Simulation summary

formula; space group; case; experiment; method; remark; cell volume per atom [Å3/atom]
MoVN2; P4/mmm; -; -; AM05; -; 9
VNbRu2N4; Cm; +1.2% biaxial strain in the (001) plane; -; DFT (r2SCAN); -; 10
Sn3MgO4; P4/mmm; -; -; MACE-MPA-0 (machine-learned potential); doubtful: it relaxed to a cell whose proportions differ from the given one's by over 8%; 19
lanthanum tantalate (LaTaO4); P2/c; -1% uniaxial strain along [001]; unstrained LaTaO4 (Cmc21): volume = 13.61 Å³/atom (diffraction); WC; -; 14
Ga8P7As; F-43m; -; -; GFN1-xTB (tight binding); -; 23
Ni2FeMn; Cmmm; -; -; MEAM (force field); -; 12
GaTlSeTe; Fmmm; +1% uniaxial strain along [100]; -; PET-OMat-S (machine-learned potential); -; 30
VYN2Br2; R3m; -; -; PET-OMAD-S+D3(BJ) (machine-learned potential); -; 17
MgZnSe2; R-3m; at 1.5 GPa; -; DFT (LDA); -; 18
Be2SeSO2; R3m; -; -; DFT-PBEsol; -; 12
Hf4NbN5; R-3m; -; -; DFT-PBEsol; -; 11
B32 CdLi; -; -; -; AM05; -; 18
TaHfN2; P-3m1; -; -; DFT-PBE; -; 12
Mo2SSe2Te; P3m1; P3m1 order with 31% unlike pairs; -; r²SCAN+D3(BJ); -; 21
Co3PdSi4; R3; -2% biaxial strain in the (10-10) plane; -; PET-OMat-S (machine-learned potential); -; 11
MoCrO6; P4mm; -; -; DFT-PBEsol; doubtful: it relaxed to a cell whose proportions differ from the given one's by over 8%; 13
NbW3S8; Cm; -; -; GFN1-xTB (tight binding); -; 17
3R-MoSSe; R3m; -2% biaxial strain in the (0001) plane; -; GFN1-xTB (tight binding); doubtful: it relaxed to a cell whose proportions differ from the given one's by over 8%; 18
MoWSSe3; P3m1; -1% biaxial strain in the (0001) plane; -; CHGNet 0.3.0+D3(BJ) (machine-learned potential); -; 19
cubic perovskite lead metastannate; -; at 4 GPa, started as Pmmm; PbSnO3 (Fd-3m) at ambient pressure: volume = 15.39 Å³/atom (diffraction); DFT-PBE; -; 14
W6Ta; I4/mmm; +1.5% biaxial strain in the (001) plane; -; EAM (force field); -; 16
LaTiNO2; Imma; -; -; DFT-PBE; -; 12
Be4EuCo4; P42/nmc; -; -; PBE+U; -; 12
MnSe; Cmc21; -1% uniaxial strain along [010]; unstrained MnSe (P63mc): volume = 24.70 Å³/atom (diffraction); MACE-MPA-0+D3(BJ) (machine-learned potential); -; 25